Calculated properties

We ran r²SCAN+rVV10 shifted to the HSE06 gap on NaPdPSe4 (I4/mcm) and found that its ordinary index no at 589 nm (E ⊥ c) is 2.56 and its refractive index for 589 nm light polarised parallel to the c-axis is 3.47.
When silver mercury chloride (Ag2HgCl4) (I-4) is calculated with r²SCAN+rVV10 shifted to the HSE06 gap, the ordinary index no at 589 nm (E ⊥ c) is 2.22 and the refractive index for 589 nm light polarised parallel to the c-axis is 2.02.
We ran r²SCAN+rVV10 shifted to the HSE06 gap on strontium bismuth oxide (SrBi5O9) (P1) and found that its refractive index for 589 nm light polarised at an angle of 12° to the a-axis is 2.22, its index of refraction at 589 nm for light polarized 28° from the c-axis is 2.33 and its n(589 nm) at 24° from the b axis is 2.47.
We ran r²SCAN shifted to the HSE06 gap with spin–orbit coupling on lead tin iodide (PbSn2I6) (R-3m) and found that its ordinary index no at 589 nm (E ⊥ c) is 3.06 and its refractive index for 589 nm light polarised parallel to the c-axis is 2.88.
We ran r²SCAN+rVV10 shifted to the HSE06 gap on ordered BaTe0.5S0.5 (P4/mmm) and found that its ordinary index no at 589 nm (E ⊥ c) is 2.41 and its refractive index for 589 nm light polarised parallel to the c-axis is 2.38.
We ran r²SCAN shifted to the HSE06 gap on rubidium thallium ruthenium oxide (Rb3TlRu2O8) (P-3m1) and found that its ordinary index no at 589 nm (E ⊥ c) is 2.13 and its refractive index for 589 nm light polarised parallel to the c-axis is 2.18.
We ran r²SCAN+rVV10 shifted to the HSE06 gap on PbIn2SnCl6 (R3) and found that its ordinary index no at 589 nm (E ⊥ c) is 2.26 and its refractive index for 589 nm light polarised parallel to the c-axis is 2.43.
We ran r²SCAN+U shifted to the HSE06 gap on Na4LiFeF8 (Cmmm) and found that its index of refraction along a at a wavelength of 589 nm is 1.37, its n (E ∥ b, λ = 589 nm) is 1.36 and its refractive index for 589 nm light polarised parallel to the c-axis is 1.38.
When cesium yttrium mercury selenide (CsYHgSe3) (Cmcm) is calculated with r²SCAN+rVV10 shifted to the HSE06 gap, the index of refraction along a at a wavelength of 589 nm is 2.65, the n (E ∥ b, λ = 589 nm) is 2.48 and the refractive index for 589 nm light polarised parallel to the c-axis is 2.77.
We ran r²SCAN shifted to the HSE06 gap with spin–orbit coupling on rubidium lead yttrium chloride (RbPb2YCl8) (P2/m) and found that its index of refraction at 589 nm for light polarized 32° from the c-axis is 1.87, its refractive index for 589 nm light polarised at an angle of 33° to the a-axis is 1.93 and its n (E ∥ b, λ = 589 nm) is 1.95.
We ran r²SCAN+U+rVV10 shifted to the HSE06 gap on Mn2GeCl6 (C2/m) and found that its refractive index for 589 nm light polarised at an angle of 5° to the a-axis is 1.99, its n (E ∥ b, λ = 589 nm) is 2.09 and its n(589 nm) nearly ⊥ ab is 2.10.
When TlMnP3O9 (Pnma) is calculated with r²SCAN+U shifted to the HSE06 gap, the index of refraction along a at a wavelength of 589 nm is 1.67, the n (E ∥ b, λ = 589 nm) is 1.64 and the refractive index for 589 nm light polarised parallel to the c-axis is 1.66.
We ran r²SCAN+rVV10 shifted to the HSE06 gap on TlPbI2Br (Cmcm) and found that its index of refraction along a at a wavelength of 589 nm is 2.71, its n (E ∥ b, λ = 589 nm) is 2.63 and its refractive index for 589 nm light polarised parallel to the c-axis is 2.48.
When RbHfTiN3 (Cmcm) is calculated with r²SCAN shifted to the HSE06 gap, the index of refraction along a at a wavelength of 589 nm is 3.12, the n (E ∥ b, λ = 589 nm) is 2.82 and the refractive index for 589 nm light polarised parallel to the c-axis is 3.09.
We ran r²SCAN shifted to the HSE06 gap on calcium scandium tantalum nitride (Ca2ScTaN4) (P2/m) and found that its index of refraction at 589 nm for light polarized 40° from the c-axis is 3.37, its refractive index for 589 nm light polarised at an angle of 22° to the a-axis is 3.50 and its n (E ∥ b, λ = 589 nm) is 3.71.
We ran r²SCAN+rVV10 shifted to the HSE06 gap on BOS (P1) and found that its index of refraction at 589 nm for light polarized 48° from the c-axis is 1.72, its index of refraction at 589 nm for light polarized 55° from the c-axis is 2.01 and its index of refraction along a at a wavelength of 589 nm is 2.58.
When Hf7ZrO16 (P-1) is calculated with r²SCAN shifted to the HSE06 gap, the index of refraction at 589 nm for light polarized 44° from the c-axis is 2.06, the n(589 nm) at 52° from the b axis is 2.12 and the refractive index for 589 nm light polarised at an angle of 48° to the a-axis is 2.13.
When Sr4PbSe5 (I4/m) is calculated with r²SCAN+rVV10 shifted to the HSE06 gap, the ordinary index no at 589 nm (E ⊥ c) is 2.57 and the refractive index for 589 nm light polarised parallel to the c-axis is 2.98.
When cesium neptunium plutonium oxide (CsNpPuO6) (C2/m) is calculated with r²SCAN shifted to the HSE06 gap, the index of refraction at 589 nm for light polarized 25° from the c-axis is 2.12, the refractive index for 589 nm light polarised at an angle of 10° to the a-axis is 2.24 and the n (E ∥ b, λ = 589 nm) is 2.39.
We ran r²SCAN shifted to the HSE06 gap on Zn2MoO4(TeO3) (P21) and found that its n (E ∥ b, λ = 589 nm) is 2.04, its index of refraction at 589 nm for light polarized 39° from the c-axis is 2.04 and its refractive index for 589 nm light polarised at an angle of 49° to the a-axis is 2.07.
We ran r²SCAN shifted to the HSE06 gap on LuZn3As3 (P63/mmc) and found that its ordinary index no at 589 nm (E ⊥ c) is 4.48 and its refractive index for 589 nm light polarised parallel to the c-axis is 4.40.
We ran r²SCAN+U shifted to the HSE06 gap on Ca2SnVO6 (P21/c) and found that its index of refraction at 589 nm for light polarized 47° from the c-axis is 2.08, its n (E ∥ b, λ = 589 nm) is 2.13 and its refractive index for 589 nm light polarised at an angle of 13° to the a-axis is 2.16.
When potassium lutetium arsenide (K3LuAs2) (Ibam) is calculated with r²SCAN+rVV10 shifted to the HSE06 gap, the index of refraction along a at a wavelength of 589 nm is 2.62, the n (E ∥ b, λ = 589 nm) is 2.68 and the refractive index for 589 nm light polarised parallel to the c-axis is 2.82.
When KCm2NbO6 (C2/m) is calculated with r²SCAN shifted to the HSE06 gap, the index of refraction at 589 nm for light polarized 26° from the c-axis is 2.05, the refractive index for 589 nm light polarised at an angle of 10° to the a-axis is 2.07 and the n (E ∥ b, λ = 589 nm) is 2.07.
We ran r²SCAN shifted to the HSE06 gap on cesium rubidium ruthenium oxide (CsRbRuO4) (P21/m) and found that its n(589 nm) nearly ⊥ ab is 1.87, its refractive index for 589 nm light polarised at an angle of 5° to the a-axis is 1.92 and its principal refractive index at 589 nm approximately along b* is 1.94.
We ran r²SCAN+rVV10 shifted to the HSE06 gap on C14H32MgN10O16 (P-1) and found that its n(589 nm) at 30° from the b axis is 1.49, its refractive index for 589 nm light polarised at an angle of 11° to the a-axis is 1.72 and its index of refraction at 589 nm for light polarized 33° from the c-axis is 1.94.
When SrSn2GeBr8 (P2/m) is calculated with r²SCAN+rVV10 shifted to the HSE06 gap, the n (E ∥ b, λ = 589 nm) is 2.36, the refractive index for 589 nm light polarised at an angle of 42° to the a-axis is 2.46 and the index of refraction at 589 nm for light polarized 42° from the c-axis is 2.46.
In the lab, C6H6 (Pbca) shows a refractive index of 1.62 (film, at 670 nm, 100 K, two-angle laser interferometry). We ran r²SCAN+rVV10 shifted to the HSE06 gap on orthorhombic benzene (C6H6) and found that its index of refraction along a at a wavelength of 589 nm is 1.73, its n (E ∥ b, λ = 589 nm) is 1.75 and its refractive index for 589 nm light polarised parallel to the c-axis is 1.89.
When barium magnesium plutonium oxide (Ba3MgPu2O9) (P-3m1) is calculated with r²SCAN shifted to the HSE06 gap, the ordinary index no at 589 nm (E ⊥ c) is 2.13 and the refractive index for 589 nm light polarised parallel to the c-axis is 2.18.
We ran r²SCAN shifted to the HSE06 gap on Tb3Si2S8I (C2/c) and found that its index of refraction at 589 nm for light polarized 42° from the c-axis is 2.57, its n (E ∥ b, λ = 589 nm) is 2.58 and its refractive index for 589 nm light polarised at an angle of 32° to the a-axis is 2.59.
When Y2(SO4)3 (R-3c) is calculated with r²SCAN shifted to the HSE06 gap, the ordinary index no at 589 nm (E ⊥ c) is 1.54 and the refractive index for 589 nm light polarised parallel to the c-axis is 1.53.
We ran r²SCAN shifted to the HSE06 gap on NaSn(CO3)(PO4) (P21/m) and found that its n (E ∥ b, λ = 589 nm) is 1.54, its refractive index for 589 nm light polarised at an angle of 10° to the a-axis is 1.58 and its index of refraction at 589 nm for light polarized 11° from the c-axis is 1.65.